Simulation summary

Within r²SCAN, LaLuO3 (space group Pnma) (remark: without LO-TO splitting) is found to have a highest optical phonon frequency at Γ of 623 cm-1. monoclinic Ra2Mn(OH)6 (space group #14) was studied in r2SCAN+U (remark: without LO-TO splitting), where its highest optical phonon frequency at Γ equals 3723 cm-1. Within r²SCAN, Zn4SeS3 (space group Pmn21) (remark: without LO-TO splitting) is found to have a highest optical phonon frequency at Γ of 330 cm-1. Within r2SCAN+U, Na5Fe3Sb2O10 (space group P1) (remark: without LO-TO splitting) is found to have a highest optical phonon frequency at Γ of 637 cm-1. triclinic Sn(PO4)(OH) (space group #2) was studied in r2SCANh (remark: without LO-TO splitting), where its highest optical phonon frequency at Γ equals 3535 cm-1. orthorhombic Nd2TiO5 was studied in r2SCANh (remark: without LO-TO splitting), where its highest optical phonon frequency at Γ equals 861 cm-1. ZnSe (zinc selenide) was studied in r²SCAN (remark: without LO-TO splitting), where its highest optical phonon frequency at Γ equals 204 cm-1. In the lab, it shows a highest zone-centre phonon of 205 cm⁻¹ (zinc blende, powder, 300 K, Raman scattering). orthorhombic SnVO4 (space group #65) was studied in r2SCAN+U (remark: without LO-TO splitting), where its highest optical phonon frequency at Γ equals 789 cm-1.